Computed values

formula	symmetry	system	experiment	theory	volume [Å³ per atom]
MgB2C2	#58	at 20 GPa	-	WC	8.0
Al3As2Sb	#119	at 6 GPa	-	PET-OMAD-S (machine-learned potential)	22.9
Ca3AlN	Pm-3m	-	-	HSE06	23.6
CrB-type NbB	-	-	volume 11.39 Å³/atom (diffraction)	r2SCAN+SOC	11.4
RbClF	I4/mmm	-	-	r2SCAN	24.7
hexagonal YSi2	-	uniaxial strain ε = +1.6% along [0001]	unstrained YSi2 (P6/mmm): volume 17.53 Å³/atom (diffraction)	PET-MAD-S 1.6 (machine-learned potential)	19.4
Al3Cu2AgZr2Sc	#38	-	-	r2SCAN	17.3
AuSrSb	#187	uniaxial strain ε = +0.8% along [11-20]	unstrained AuSrSb (P63/mmc): volume 27.40 Å³/atom (diffraction)	PBEsol	27.4
MgBaSO	#63	-	-	PBEsol	19.8
Sc2AsTe	P63/mmc	-	-	LDA	21.4
Heusler MgNi2In	Fm-3m	-	-	vdW-DF	15.2
Ga2Pt2YSr	#164	-	-	AM05	21.4
MgCsSbBr6	#149	at 6 GPa	-	r2SCAN	30.6
B1 SrO	-	uniaxial strain ε = +1% along [110]	unstrained SrO (Fm-3m): volume 17.18 Å³/atom (diffraction)	PET-OMAD-S (machine-learned potential)	16.9
NiTaHfSi3	#38	-	-	HSE12s	15.2
Tl2H2I3Br	#42	-	-	PBEsol	30.6
InHgTlCl6	#149	-	-	r2SCAN	30.9
Al8Pt3Hg	#221	-	-	r2SCAN	17.9
TiIr	P4/mmm	-	volume 14.74 Å³/atom (diffraction)	PBEsol	14.6
ordered Sn0.25Ge0.75	#31	-	-	HSE06	25.8
InSc6N7	#139	-	-	r2SCAN	11.6
Ta2Se3	#11	-	-	HSE06	20.0
In7PAs6	R3m	+1% uniaxial strain along [11-20]	-	PBEsol	27.9
PbSe2	#205	ε_biax = +2.4% in the (111) plane	-	SevenNet-0 (machine-learned potential)	32.6